Simulation summary

r²SCAN run on GaGe2Si [I-42d, tetragonal] finished: volume = 22.2 Å³ per atom
r2SCAN+rVV10 run on C9H11Cl3N2O3 [P-1] finished: volume = 10.8 Å³ per atom
r²SCAN run on V5IrPt4 [P4/mmm, tetragonal] finished: volume = 14.1 Å³ per atom
r²SCAN run on YCoIn4Ga [P4/mmm] finished: volume = 21.1 Å³ per atom
r²SCAN run on Rh8Al [I4/mmm] finished: volume = 13.7 Å³ per atom
r²SCAN run on Ca2UH8 [Immm, orthorhombic] finished: volume = 10.0 Å³ per atom
r²SCAN run on LaRh3Cu2 [P6/mmm, hexagonal] finished: volume = 16.5 Å³ per atom
r²SCAN run on Na3CeHo2S6 [C2/m, monoclinic] finished: volume = 23.2 Å³ per atom
r2SCAN+rVV10 run on LiErIn2Cl6 [P21/c] finished: volume = 25.7 Å³ per atom
r²SCAN run on Hf4N5 [I4/m, tetragonal] finished: volume = 12.6 Å³ per atom
r2SCAN+rVV10 run on K2RaBr6 [P-1, triclinic] finished: volume = 34.6 Å³ per atom
r²SCAN run on KZnPO4 [Pna21] finished: volume = 14.5 Å³ per atom [expt.: volume 15.30 Å³/atom (diffraction)]
r²SCAN run on La3Au4Ge4 [Immm] finished: volume = 22.7 Å³ per atom
r²SCAN run on BaCa(HPO4)2 [P21/c] finished: volume = 12.0 Å³ per atom [expt.: volume 11.91 Å³/atom (293 K, diffraction)]
r²SCAN run on Sc2NiPd5 [Pbam, orthorhombic] finished: volume = 15.2 Å³ per atom
r2SCAN+rVV10 run on C6H14ClEuN10O7 [P-1, triclinic] finished: volume = 9.8 Å³ per atom [expt.: volume 10.43 Å³/atom (291 K, diffraction)]
r²SCAN run on Ni9PdPt2 [P4/mmm, tetragonal] finished: volume = 11.8 Å³ per atom
r²SCAN run on Pd6InSb2 [P-62m, hexagonal] finished: volume = 17.2 Å³ per atom
r²SCAN run on Li2CeNdO2Te2 [P4mm, tetragonal] finished: volume = 21.0 Å³ per atom
r²SCAN run on Ti4VCo5 [P4/mmm, tetragonal] finished: volume = 13.1 Å³ per atom
r²SCAN run on SrPa4O10 [I4/mmm, tetragonal] finished: volume = 13.7 Å³ per atom
r2SCAN+U run on KPuVBr6 [P-31c, trigonal] finished: volume = 35.4 Å³ per atom
r²SCAN run on CaHf2P3 [P-3m1, trigonal] finished: volume = 19.8 Å³ per atom
r2SCAN+U run on Ba2Cu2FeF12 [P-1] finished: volume = 13.3 Å³ per atom